Formula, Space group, Case, Functional, Remark, Result, expt.
Al5InN6, No. 156, "[0001], [11-20] shear strain component = +1.8%", RPBE, -, calculated smallest direct gap 1.626 eV, -
AgLiGeS3, No. 4, +2% (001) biaxial strain, HSE03, -, calculated smallest direct gap 2.325 eV, -
BaAlGaO3H2, P-62c, -, PBE0@PBE, -, calculated smallest direct gap 4.892 eV, -
ordered CdSe0.5Te0.5, No. 156, +1.5% (0001) biaxial strain, PBE+D2, -, calculated smallest direct gap 0.224 eV, -
Au3CsS2, No. 164, -, DFT-HSE06, -, calculated smallest direct gap 2.711 eV, -
MgTe3, No. 113, -2% (001) biaxial strain, DFT-PBE, -, calculated smallest direct gap 0.687 eV, -
Ti2PbCaO6, No. 123, -, DFT-HSE06, -, calculated smallest direct gap 3.453 eV, -
ordered LiTa0.5Nb0.5O3, No. 146, -, DFT-PBEsol, -, calculated smallest direct gap 4.081 eV, -
GeSb2S2Te2, No. 160, -, r2SCANh, -, calculated smallest direct gap 0.914 eV, -
CdAu4K2S4, No. 72, +1.5% (010) biaxial strain, HSE06@PBE, -, calculated smallest direct gap 2.965 eV, -
Mg2CaSb2, No. 164, uniaxial strain ε = -1.2% along [1-100], PBE0@PBE, -, calculated smallest direct gap 2.679 eV, -
ordered W0.25Mo0.75Se2, No. 187, -, DFT-r2SCAN, -, calculated smallest direct gap 1.406 eV, -
Na3NbS4, I-43m, -, DFT-r2SCAN, -, calculated smallest direct gap 2.128 eV, -
ordered Si0.75Ge0.25O2, No. 1, -, DFT-PBEsol, -, calculated smallest direct gap 4.997 eV, -
CuF2, Pbca, -0.5% uniaxial strain along [100], HSEsol, -, calculated smallest direct gap 4.829 eV; largest spin moment on one atom 0.806 μB, "CuF2 (P21/c): ordered moment = 0.75 μB (for Cu, at 1.9 K, by neutron diffraction, on a powder)"
Na2H2OTe, Pm, -2% uniaxial strain along [010], HSE06@PBE, -, calculated smallest direct gap 2.411 eV, -
CsTaS3, P63mc, -, DFT-PBE, -, calculated smallest direct gap 0.483 eV, -
ordered Ga0.5Al0.5P0.5Sb0.5, No. 25, -, rSCAN, -, calculated smallest direct gap 0.652 eV, -
TaScPb2O6, No. 123, -, DFT-PBEsol, -, calculated smallest direct gap 1.966 eV, -
HgBaO2, No. 166, -, DFT-PBE, -, calculated smallest direct gap 2.846 eV, -
orthorhombic YbH2, -, uniaxial strain ε = -2% along [100], DFT-HSE06, 4f levels left out, calculated smallest direct gap 4.939 eV, -
YSc2N3, C2/m, +1.5% biaxial strain in the (001) plane, PBE0, -, calculated smallest direct gap 2.404 eV, -
spinel MgGa2O4, Fd-3m, at 3 GPa, HSE06@PBE, -, calculated smallest direct gap 5.156 eV, -
PbCdS2, P3m1, -, PBEsol0, -, calculated smallest direct gap 3.079 eV, -
CsBr, No. 225, in the CsCl lattice, HSE06@PBE, -, calculated smallest direct gap 5.891 eV, unstrained CsBr (Pm-3m): band gap = 7.3 eV
Zn2SeS, P3m1, +2% uniaxial strain along [11-20], DFT-HSE06, -, calculated smallest direct gap 2.640 eV, -
demicheleite-(Cl) (BiSCl), -, -, PBE0@PBE, -, calculated smallest direct gap 3.281 eV, band gap = 1.89 eV (SbSI type)
ordered In1.5Al0.5O3, No. 146, +1.6% (0001) biaxial strain, HSE06@PBE, -, calculated smallest direct gap 3.257 eV, -
ordered MoS1.5Se0.5, No. 156, uniaxial strain ε = +3% along [1-100], GFN1-xTB (tight binding), doubtful: it relaxed to a cell whose proportions differ from the given one's by over 8%, calculated smallest direct gap 0.824 eV, -
Sr3MgNb2O9, P-3m1, -, r2SCAN+rVV10, -, calculated smallest direct gap 3.510 eV, -
CdTeMoO6, No. 113, +2.4% (001) biaxial strain, PBE+D3(BJ), -, calculated smallest direct gap 3.231 eV, "unstrained CdTeMoO6 (tetragonal, P-421m): band gap = 3.59 eV"
ordered RuGe0.25Si0.75, No. 4, external pressure of 10 GPa, DFT-HSE06, "doubtful: the step to a band edge, which was taken from another method's bands, may not hold here", calculated smallest direct gap 0.780 eV, -